Calculated properties

At the PBE level, a neutral vacancy on the Zr sublattice (V_Zr) in hexagonal HfZrN₂ (space group P6̄m2, no. 187) (supercell of 36 atoms) shows an average outward relaxation of the first-neighbor shell around the defect of 0.095 angstrom and a maximum host-atom displacement of 0.097 angstrom.

According to PBE+D3(BJ), an isolated sheet of monoclinic Sb₄S₃Se₃ (space group Pm, no. 6) (layer count 1) has a nearest-neighbor distance averaged over all atoms of 2.595 angstrom, a z_max − z_min of the atomic positions of 6.582 angstrom, a unit cell dimension a of 3.904 angstrom and a cell length b of 9.264 angstrom.

At the PBE level, In4Ga4AsP7 (space group Pm) shows a hole effective mass (harmonic mean over directions) of 0.126 m₀ and a ΔH_mix relative to InGaAs₂ (Amm2) and InGaP₂ (Amm2) of 1.141 meV atom⁻¹.

At the PBE level, a neutral native N interstitial (Nᵢ) in rhombohedral ZrTiN₂ (space group R3̄m, no. 166) (supercell of 28 atoms) shows a N(E) within ~0.4 eV of E_F of 0.366 states/eV per atom.

According to PBE, monoclinic In₃Al₂GaN₆ (space group Cm, no. 8) has a mean bond length at the Ga site for 4-fold coordination of 2.007 angstrom and a mean bond length at the Al site for 4-fold coordination of 1.932 angstrom.

As measured, bulk CuInTe2 (I-42d) has a band gap of 0.95 eV. According to PBEsol, tetragonal copper indium telluride(1 1 0) surface (space group I4̄2d, no. 122) (thickness t = 4.5 Å) has a calculated VBM–CBM gap of 0.95 eV.

When TiSi (Pnma) is measured, a = 6.55, b = 3.64, c = 4.99 Å (published cell of synthetic TiSi, on the paper's own axes) and the density is 4.21 g/cm³ (X-ray). At the PBE level, FeB-type TiSi (space group Pnma) shows a unit cell dimension a of 6.533 angstrom, a cell length b of 3.647 angstrom, a length of lattice vector c of 5.007 angstrom, a mass density of 4.229 g/cm^3, a nearest-neighbor distance averaged over all atoms of 2.487 angstrom and a shortest interatomic distance of 2.407 angstrom.

At the PBE+D3(BJ) level, an isolated sheet of monoclinic Hf₃Zr₂S₁₀ (space group C2/m, no. 12) (layer count 1) shows a cleavage energy of 0.40 J/m².

At the PBE+D3(BJ) level, a Nb-for-Ta substitution (Nb_Ta) in hexagonal TaMoSe₄ (space group P6̄m2, no. 187) (substituted fraction x = 1/4) shows a unit cell dimension a of 3.351 angstrom, a length of lattice vector c of 12.64 angstrom, a mean dopant-site bond length (CN = 6) of 2.582 angstrom and an atomic volume change ΔΩ/Ω_0 of -0.146 %.

At the PBE level, a (0001)-oriented film of Mg₃Au (t ≈ 13 Å, outermost Mg atoms replaced with Ag) shows a workfunction of 4.01 eV.

According to PBE+D3, zinc on the boron site in RbBF4 (space group Cmcm) (1 in 6) (remark: doubtful: it includes the strain energy of another functional's geometry) has a ΔE_sub of 5.83 eV.

According to PBE+D3(BJ), a Se-for-Te substitution (Se_Te) in trigonal MoReS₃Te (space group P3m1, no. 156) (substituted fraction x = 1/4) has a ΔE_sub of -0.70 eV.